Formula & Symmetry & Case & experiment & Functional & Remark & Theoretical band gap [eV] \\
\hline
orthorhombic PtRb2Te2 & Immm & (100) surface plane, 8.0 Å film & - & HSE06 & - & 0.00 \\
HfTa4C5 & I4/m & (001) surface, 6.7 Å film & - & r²SCAN & - & 0.00 \\
monoclinic ordered In0.25Ga0.75Se0.75S0.25 & Pm & ultrathin sheet, 2 layers & - & HSE06+D3 & - & 2.41 \\
tetragonal Ga4Ti2Sc & I4/mmm & (101) surface plane, 4.2 Å film & - & LDA & - & 0.00 \\
tetragonal Co3TaSc2 & P4/mmm & - & - & HSE06 & doubtful: the cell isn't fully relaxed & 0.00 \\
monoclinic Ni4RuCo5Rh2 & Cm & - & - & HSE06 & - & 0.00 \\
Ag9Cu & P4/mmm & (110) surface, 6.1 Å film & - & GGA-PBEsol & - & 0.00 \\
SrAgZn2In & Imm2 & - & - & HISS & - & 0.00 \\
orthorhombic Lu2Te3 (lutetium(III) telluride) & Fddd & - & - & HSE06 & - & 1.26 \\
LiSnBr3 & R3c & (11-20) surface, 3.6 Å film & - & GW (G0W0 from r²SCAN) & - & 6.71 \\
tetragonal PdAsO4 & I4_1md & (110) surface plane, 4.6 Å film & - & r²SCAN+D3(BJ)-ATM & - & 0.00 \\
tetragonal Ru2SrGe2 & I4/mmm & - & - & LDA & - & 0.00 \\
Rh4Cr & - & (110)-oriented slab, about 13 Å thick ({210} on the underlying cubic axes) & - & LDA & - & 0.00 \\
Hf2S3 & - & (010) film, about 11 Å thick, with O for the outermost S & - & HSE06 & - & 0.00 \\
powellite (calcium molybdate) & - & - & band gap 4.5 eV (tetragonal scheelite, single crystal, optical absorption) & WC & - & 3.38 \\
LiH2N & C2/c & sheet, 1 layer & - & GW (G0W0 from r²SCAN) & doubtful & 6.40 \\
tetragonal ordered ZrIn0.5Al0.5 & I-4m2 & (100) surface plane, 8.3 Å film & - & HSE12s & - & 0.00 \\
FeHf4 & - & (100)-oriented slab, about 12 Å thick & - & GGA-PBEsol & - & 0.00 \\
trigonal CdCa2O3 & P-3m1 & (10-10) surface plane, 11.7 Å film & - & HSE06 & - & 1.78 \\
hexagonal CuCoRu2 & P-6m2 & - & - & HSEsol & - & 0.00 \\
monoclinic CeCs2I5Br & Cm & - & - & HSE06 & - & 1.97 \\
Ge2PtSe2Te2 & C2/m & sheet, 1 layer & - & LDA & - & 0.69 \\
monoclinic GaCoZr2 & P2_1/m & (010) surface plane, 3.7 Å film & - & HSE06 & - & 0.00 \\
tetragonal NiIrO4 & I4_1md & - & - & HSE06 & - & 0.00 \\